Computed values

| compound | space group | case | theory | result | measured |
|---|---|---|---|---|---|
| ordered Al1.5Ga0.5Se3 | No. 8 | +3% biaxial strain in the (001) plane | hybrid DFT (HSE06) | unit cell dimension a 13.58 Å; cell length b 7.297 Å; c-axis lattice parameter 7.105 Å; D_calc 3.534 g/cm³; mean nearest-neighbour (NN) spacing 2.383 Å; smallest first-neighbour distance of selenium 2.344 Å | - |
| N-Nb2O5 | No. 12 | +2% biaxial strain in the (001) plane | hybrid DFT (HSE06) | unit cell dimension a 29.23 Å; cell length b 3.860 Å; c-axis lattice parameter 17.67 Å; D_calc 4.370 g/cm³; mean nearest-neighbour (NN) spacing 1.858 Å; smallest first-neighbour distance of oxygen 1.740 Å | unstrained Nb2O5 (phase not stated): density = 4.55 g/cm³ |
| Ga4O8Ti | No. 12 | at 2 GPa | DFT (r2SCAN) | unit cell dimension a 12.18 Å; cell length b 3.025 Å; c-axis lattice parameter 9.495 Å; D_calc 5.230 g/cm³; mean nearest-neighbour (NN) spacing 1.872 Å; smallest first-neighbour distance of oxygen 1.825 Å | - |
| ClGeH3 | No. 36 | at 2 GPa | HSE06+D3 | unit cell dimension a 6.731 Å; cell length b 5.274 Å; c-axis lattice parameter 7.960 Å; D_calc 2.611 g/cm³; mean nearest-neighbour (NN) spacing 1.648 Å; smallest first-neighbour distance of germanium 1.509 Å | - |
| MnP-type GePd | - | -3.6% biaxial strain in the (001) plane | DFT (r2SCAN) | unit cell dimension a 5.545 Å; cell length b 3.454 Å; c-axis lattice parameter 6.540 Å; D_calc 9.494 g/cm³; mean nearest-neighbour (NN) spacing 2.472 Å; smallest first-neighbour distance of palladium 2.472 Å | GePd (Pnma): a = 5.8, b = 3.5 Å (powder, X-ray diffraction, on the paper's own axes) |
| EuFe8Ti4 | No. 139 | - | PBE+U | unit cell dimension a 8.772 Å; c-axis lattice parameter 4.763 Å | - |
| CaMo2O4 | I41/amd | - | DFT (PBEsol) | unit cell dimension a 6.789 Å; c-axis lattice parameter 6.928 Å; D_calc 6.156 g/cm³; mean nearest-neighbour (NN) spacing 2.134 Å | - |
| Ag4Cd2GeS8Si | No. 6 | -1% biaxial strain in the (001) plane | hybrid DFT (HSE06) | unit cell dimension a 6.567 Å; cell length b 7.688 Å; c-axis lattice parameter 7.180 Å; D_calc 4.643 g/cm³; mean nearest-neighbour (NN) spacing 2.308 Å; smallest first-neighbour distance of silicon 2.122 Å | - |
| ordered PtSe1.75Te0.25 | No. 156 | - | r2SCAN+D3(BJ) | unit cell dimension a 3.774 Å; c-axis lattice parameter 20.72 Å; D_calc 9.491 g/cm³; mean nearest-neighbour (NN) spacing 2.536 Å | - |
| WC-type BRu | - | - | DFT (r2SCAN) | unit cell dimension a 2.857 Å; c-axis lattice parameter 2.845 Å; D_calc 9.242 g/cm³; mean nearest-neighbour (NN) spacing 2.178 Å | a = 2.852, c = 2.855 Å (WC type) |
| AlMnNb6 | No. 200 | - | DFT (r2SCAN) | unit cell dimension a 5.120 Å; D_calc 7.910 g/cm³; mean nearest-neighbour (NN) spacing 2.578 Å | - |
| Zn3SeTe2 | Cc | - | DFT (r2SCAN) | unit cell dimension a 7.303 Å; cell length b 12.65 Å; c-axis lattice parameter 7.298 Å; D_calc 5.541 g/cm³; mean nearest-neighbour (NN) spacing 2.524 Å; lattice angle β of the conventional cell 109.4 ° | - |
| AgInSe2 | P3m1 | - | DFT (PBEsol) | unit cell dimension a 4.289 Å; c-axis lattice parameter 6.926 Å; D_calc 5.729 g/cm³; mean nearest-neighbour (NN) spacing 2.579 Å | AgInSe2 (chalcopyrite, I-42d): density = 5.81 g/cm³ (X-ray) |
| B19 AuTi | No. 51 | at 10 GPa | DFT (PBEsol) | unit cell dimension a 4.536 Å; cell length b 2.774 Å; c-axis lattice parameter 4.871 Å; D_calc 13.27 g/cm³; mean nearest-neighbour (NN) spacing 2.749 Å; smallest first-neighbour distance of titanium 2.749 Å | AuTi (Pmma): a = 4.6, b = 2.93, c = 4.85 Å (powder, X-ray diffraction, on the paper's own axes) |
| As2Ta | No. 12 | -1.5% uniaxial strain along [010] | DFT (r2SCAN) | unit cell dimension a 9.388 Å; cell length b 3.371 Å; c-axis lattice parameter 7.819 Å; D_calc 10.22 g/cm³; mean nearest-neighbour (NN) spacing 2.598 Å; smallest first-neighbour distance of tantalum 2.658 Å | As2Ta (C2/m): a = 9.35, b = 3.388, c = 7.76 Å (on the paper's own axes); unstrained As2Ta (NbAs2 type, C2/m): density = 10.34 g/cm³ (X-ray density, X-ray diffraction) |
| BaO4W | No. 141 | - | hybrid DFT (HSE06) | unit cell dimension a 8.043 Å; c-axis lattice parameter 7.190 Å; D_calc 5.500 g/cm³; mean nearest-neighbour (NN) spacing 1.935 Å | BaO4W (tetragonal, I41/a): density = 6.35 g/cm³ |
| CaCl6Li2Pb | No. 146 | -3% uniaxial strain along [0001] | hybrid DFT (HSE06) | unit cell dimension a 6.855 Å; c-axis lattice parameter 17.78 Å; D_calc 3.263 g/cm³; mean nearest-neighbour (NN) spacing 2.571 Å; smallest first-neighbour distance of chlorine 2.475 Å; distance from Cl to its farthest first-shell neighbor 2.898 Å | - |
| CuBSSe | Cc | +0.8% biaxial strain in the (100) plane | hybrid DFT (HSE06) | unit cell dimension a 7.326 Å; cell length b 7.386 Å; c-axis lattice parameter 5.863 Å; D_calc 4.914 g/cm³; mean nearest-neighbour (NN) spacing 2.067 Å; smallest first-neighbour distance of selenium 2.080 Å | - |
| Hg2SeTe3Zn2 | No. 8 | - | DFT (r2SCAN) | unit cell dimension a 7.649 Å; cell length b 4.415 Å; c-axis lattice parameter 14.65 Å; D_calc 6.774 g/cm³; mean nearest-neighbour (NN) spacing 2.629 Å; lattice angle β of the conventional cell 100.0 ° | - |
| LuSe5 | Cmcm | -3% biaxial strain in the (010) plane | r2SCAN+D3(BJ) | unit cell dimension a 3.743 Å; cell length b 15.01 Å; c-axis lattice parameter 10.85 Å; D_calc 6.212 g/cm³; mean nearest-neighbour (NN) spacing 2.583 Å; smallest first-neighbour distance of selenium 2.407 Å | - |
| Al2As3In | No. 44 | - | DFT (PBEsol) | unit cell dimension a 4.108 Å; cell length b 12.32 Å; c-axis lattice parameter 5.812 Å; D_calc 4.444 g/cm³; mean nearest-neighbour (NN) spacing 2.482 Å; smallest first-neighbour distance of arsenic 2.453 Å | - |
| NO2 | P21/c | - | r2SCAN+D3(BJ) | unit cell dimension a 5.830 Å; cell length b 4.559 Å; c-axis lattice parameter 6.335 Å; D_calc 2.082 g/cm³; mean nearest-neighbour (NN) spacing 1.196 Å; lattice angle β of the conventional cell 119.4 ° | a = 5.917, b = 4.758 Å (diffraction, on the paper's own axes); NO2 (solid, Im-3): density = 1.979 g/cm³ (78 K) |
| MoRu6 | No. 12 | -0.8% biaxial strain in the (001) plane | DFT (r2SCAN) | unit cell dimension a 8.485 Å; cell length b 3.776 Å; c-axis lattice parameter 6.082 Å; D_calc 12.10 g/cm³; mean nearest-neighbour (NN) spacing 2.664 Å; smallest first-neighbour distance of molybdenum 2.687 Å | - |
| ordered Al0.8Ga0.2As | No. 82 | - | DFT (r2SCAN) | unit cell dimension a 8.974 Å; c-axis lattice parameter 5.676 Å; D_calc 4.012 g/cm³; mean nearest-neighbour (NN) spacing 2.457 Å | - |